Simulation summary

r²SCAN predicts that tetragonal Ti₂Ru₄Ni₂Al₃Si (No. 107) (-3% (001) biaxial strain, out-of-plane dimension fixed) has a density of states within about 0.4 eV of the Fermi energy of 0.346 states/eV per atom, a strain-induced change in total energy of 42.06 meV atom⁻¹ and an average of the two in-plane principal stresses (tension taken as positive) of -17.81 GPa.
AM05 predicts that cubic Fe₆GeO₈ (No. 225) (pressure: 6 GPa) has a density of states within about 0.4 eV of the Fermi energy of 0.868 states/eV per atom, a spin polarization ratio near the Fermi energy of -94.56 % and a maximum site-projected spin moment of 1.922 Bohr magnetons.
GGA-PBEsol predicts that rhombohedral VMnCo₄Ga₂ (No. 166) (+1.5% (0001) biaxial strain) has a density of states within about 0.4 eV of the Fermi energy of 0.695 states/eV per atom, a spin polarization ratio near the Fermi energy of 34.00 %, a maximum site-projected spin moment of 2.914 Bohr magnetons, a strain-induced change in total energy of 6.555 meV atom⁻¹ and an average of the two in-plane principal stresses (tension taken as positive) of 6.048 GPa.
r²SCAN predicts that hexagonal NbCo₂ (No. 194) (-1% strain applied along the [0001] axis) has a density of states within about 0.4 eV of the Fermi energy of 1.314 states/eV per atom, a spin polarization ratio near the Fermi energy of -12.03 % and a maximum site-projected spin moment of 1.523 Bohr magnetons.
HSE gives Ca3W2O7 (I4/mmm) a density of states within about 0.4 eV of the Fermi energy of 0.279 states/eV per atom.
WC gives orthorhombic Mg₃MoN₃ (No. 63) (+1.6% (001) biaxial strain) a density of states within about 0.4 eV of the Fermi energy of 0.141 states/eV per atom.
r²SCAN predicts that hexagonal ScAuAl (No. 190) (-1.6% (10-10) biaxial strain) (remark: doubtful) has a density of states within about 0.4 eV of the Fermi energy of 0.395 states/eV per atom and an average of the two in-plane principal stresses (tension taken as positive) of -3.235 GPa.
optPBE-vdW gives trigonal InSb₄S₇ (No. 164) a density of states within about 0.4 eV of the Fermi energy of 0.241 states/eV per atom.
GGA-PBEsol gives trigonal Sr₂ScFe₃O₉ (No. 164) (in the Sr₂LaFe₃O₉ lattice) a density of states within about 0.4 eV of the Fermi energy of 0.359 states/eV per atom, a spin polarization ratio near the Fermi energy of -54.63 % and a maximum site-projected spin moment of 2.753 Bohr magnetons.
SCAN+rVV10 gives triclinic SrMoW₅S₈ (No. 1) a density of states within about 0.4 eV of the Fermi energy of 0.392 states/eV per atom.
HSE12s gives tetragonal Zr₄MoGa₃ (No. 140) (pressure: 8 GPa) a density of states within about 0.4 eV of the Fermi energy of 0.732 states/eV per atom.
GGA-PBEsol predicts that hexagonal PtCu₁₅ (No. 187) has a density of states within about 0.4 eV of the Fermi energy of 0.356 states/eV per atom.
BEEF-vdW predicts that Fe2Ni5Pd5 (Pmmm) (Pmmm order with 33% unlike pairs) has a density of states within about 0.4 eV of the Fermi energy of 1.019 states/eV per atom, a spin polarization ratio near the Fermi energy of -55.76 % and a maximum site-projected spin moment of 3.240 Bohr magnetons.
rVV10 gives C9H7Sb3 (P-1) a density of states within about 0.4 eV of the Fermi energy of 0.121 states/eV per atom.
GGA-PBEsol predicts that monoclinic Zr₃Nb₅Si₈ (No. 6) has a density of states within about 0.4 eV of the Fermi energy of 0.493 states/eV per atom.
LDA predicts that cubic Ba₂Ru₂O₇ (No. 227) (in the Ca₂Ru₂O₇ lattice) has a density of states within about 0.4 eV of the Fermi energy of 0.660 states/eV per atom.
GGA-PBEsol predicts that TaHf7N4 (P3m1) (+0.8% biaxial strain in the (0001) plane) has a density of states within about 0.4 eV of the Fermi energy of 0.594 states/eV per atom, a strain-induced change in total energy of 2.307 meV atom⁻¹ and an average of the two in-plane principal stresses (tension taken as positive) of 3.123 GPa.
mBEEF predicts that hexagonal Sc₃As₂Se (No. 194) has a density of states within about 0.4 eV of the Fermi energy of 0.317 states/eV per atom.
SOGGA11 gives monoclinic CoPtSe₄ (No. 12) a density of states within about 0.4 eV of the Fermi energy of 0.431 states/eV per atom.
r2SCAN+rVV10 predicts that tetragonal PdIn₂ (No. 140) has a density of states within about 0.4 eV of the Fermi energy of 0.378 states/eV per atom.
GGA-PBEsol gives triclinic V₃Se₄ (No. 2) (+1.5% strain applied along the [001] axis) a density of states within about 0.4 eV of the Fermi energy of 0.654 states/eV per atom, a maximum site-projected spin moment of 1.559 Bohr magnetons, a strain-induced change in total energy of 1.840 meV atom⁻¹ and a uniaxial normal stress (compression negative) of 2.150 GPa.
LDA predicts that orthorhombic UCo₂Si₂ (No. 69) has a density of states within about 0.4 eV of the Fermi energy of 1.782 states/eV per atom and a maximum site-projected spin moment of 1.135 Bohr magnetons.
BEEF-vdW predicts that orthorhombic La₃Rh₄Si₄ (No. 71) has a density of states within about 0.4 eV of the Fermi energy of 0.594 states/eV per atom.
PBEsol+SOC predicts that hexagonal Sc₃TiN₂ (No. 194) (pressure: 6 GPa) has a density of states within about 0.4 eV of the Fermi energy of 0.719 states/eV per atom.
GGA-PBEsol gives tetragonal Nb₅Si₃ (pentaniobium trisilicide) (No. 140) (-1.5% strain applied along the [100] axis) a density of states within about 0.4 eV of the Fermi energy of 0.425 states/eV per atom, a strain-induced change in total energy of 3.934 meV atom⁻¹ and a uniaxial normal stress (compression negative) of -5.377 GPa.
LDA predicts that trigonal ZrNbC (No. 164) (pressure: 10 GPa) has a density of states within about 0.4 eV of the Fermi energy of 0.727 states/eV per atom.
In the lab, ScCo2Sn (Fm-3m) shows an ordered moment of 0.55 μB (for Co, magnetization at 5 K). HSE predicts that ScCo2Sn (Pm-3m) has a density of states within about 0.4 eV of the Fermi energy of 0.394 states/eV per atom, a spin polarization ratio near the Fermi energy of -47.73 % and a maximum site-projected spin moment of 1.396 Bohr magnetons.
SOGGA predicts that monoclinic VAg₅ (No. 10) has a density of states within about 0.4 eV of the Fermi energy of 0.649 states/eV per atom and a maximum site-projected spin moment of 2.545 Bohr magnetons.
LDA predicts that Ba3Tl2O6 (I4/mmm) (on the lattice of Ba3In2O6) has a density of states within about 0.4 eV of the Fermi energy of 0.070 states/eV per atom.
MS0 gives orthorhombic AlGaNAs (No. 25) (Pmm2-type order, 67% pairs of dissimilar atoms) a density of states within about 0.4 eV of the Fermi energy of 0.110 states/eV per atom and a total energy with respect to the Pmm2 configuration with 44% unlike-atom pairs of -7.039 meV atom⁻¹.
r²SCAN predicts that orthorhombic Fe₂Pd₆Au (No. 69) (treated as non-magnetic) has a density of states within about 0.4 eV of the Fermi energy of 1.662 states/eV per atom.
SCAN gives tetragonal Ca₃Fe₂O₅I₂ (No. 139) a density of states within about 0.4 eV of the Fermi energy of 0.187 states/eV per atom, a spin polarization ratio near the Fermi energy of -57.46 % and a maximum site-projected spin moment of 3.973 Bohr magnetons.